Simulation summary

Within PBEsol, CrB-type NbB in Cmcm (-1% uniaxial strain along [010]) is found to have a lowest zone-center optical phonon frequency (negative if imaginary) of 231.9 cm^-1, an electron-phonon coupling strength λ of 0.224 and an electronic mean free path at T = 300 K of 17.70 nm.
Within r2SCAN, HfTaZr$_2$N$_4$ in P$\bar{6}$m2 is found to have an E$_{form}$ of -1.71 eV per atom.
Within PET-OMAD-S (machine-learned potential), InAlP2 in P3m1 is found to have an atomic volume of 22.8 Å³/atom.
Within PBEsol, Ca$_3$BN$_3$ in P4/mmm (-2.4% equibiaxial strain in (001)) is found to have a bulk modulus of 101 GPa.
MoZrSi$_2$ in R$\bar{3}$m was studied in PBEsol+SOC (remark: doubtful: it includes the strain energy of another functional's geometry), where its E$_{form}$ equals -0.29 eV per atom.
osmium (Os) in P6$_3$/mmc (-0.8% equibiaxial strain in (0001)) was studied in PBEsol, where its density of states within about 0.2 eV of the Fermi energy equals 0.578 states/eV per atom, its mean Fermi velocity ⟨v$_F$⟩ equals 8.163 10⁵ m/s, its orientationally averaged unscreened plasma frequency equals 8.755 eV, its Drude plasma frequency for light polarized in the basal plane equals 8.291 eV, its intraband plasma energy for polarisation parallel to the c axis equals 9.614 eV and its orientationally averaged ρλ figure of merit equals 5.393 10⁻¹⁶ Ω m².
Within LDA, AgAl in R$\bar{3}$m is found to have a computed band gap E$_g$ of 0.00 eV.
zinc blende ZnS in F$\bar{4}$3m was studied in PBEsol, where its atomic volume equals 19.3 Å³/atom. As measured, it has a volume of 19.84 Å³/atom (diffraction).
iridium oxide (IrO$_2$) in P4$_2$/mnm (at 6 GPa) was studied in PBEsol, where its atomic volume equals 10.3 Å³/atom. Experiment gives IrO2 (P42/mnm) at ambient pressure a volume of 10.68 Å³/atom (diffraction).
Within PBE, rock-salt CaS in Fm-3m (+1.5% biaxial strain in the (001) plane, other dimensions held) is found to have a computed smallest direct gap of 3.439 eV. Experiment gives unstrained CaS (Fm-3m) a smallest direct gap of 5.3 eV.
6H-silicon carbide in P6$_3$mc (uniaxial strain ∥ [0001]: +1.6%, transverse dimensions constant) was studied in PBE0@PBE, where its computed band gap E$_g$ equals 3.50 eV. In experiments on unstrained SiC (6H, P63mc), the band gap is 2.9 eV (298 K).
Within PET-OMAD-S (machine-learned potential), B2 cesium bromide is found to have an isotropic aggregate V$_P$ of 2.434 km s⁻¹, an isotropic aggregate V$_S$ of 1.398 km s⁻¹ and a θ$_D$ from elastic constants of 137.4 K. Experimentally, it has a longitudinal speed of sound of 2.478 km/s (CsCl type, single crystal, 298 K, Hill average of single-crystal constants, ultrasonic pulse), a transverse speed of sound of 1.413 km/s (CsCl type, single crystal, 286 K, Hill average of single-crystal constants, ultrasonic pulse) and a Debye temperature of 123 K (CsCl structure, 298 K, from Debye-Waller factors, X-ray/neutron diffraction or Mossbauer).
sederholmite (nickel selenide) was studied in PBEsol, where its basal-plane resistivity due to electron-phonon scattering at 300 K equals 31.01 micro-ohm cm, its phonon-limited resistivity along the c axis at 300 K equals 19.05 micro-ohm cm, its electron-phonon coupling strength λ equals 0.683 and its electronic mean free path at T = 300 K equals 4.042 nm.
Within r2SCAN, L12 ZrAl3 in Pm-3m is found to have a density of states within about 0.2 eV of the Fermi energy of 0.424 states/eV per atom and a mean Fermi velocity ⟨v$_F$⟩ of 7.552 10⁵ m/s.
Within PBEsol, RuO2 in P42/mnm (+2.25% uniaxial strain along [110]) is found to have a strain averaged over the two transverse directions of -0.371 %.
Within HSE06, alpha-GeTe in R3m is found to have a computed smallest direct gap of 0.733 eV.